GaAl3N4 in Amm2, no. 38, -1% [100] uniaxial strain by WC → theoretical direct band gap 3.179 eV; vs observed: Al0.75Ga0.25N (alloy, wurtzite, P63mc): band gap 5.25 eV (film, 300 K, deep-UV photoluminescence)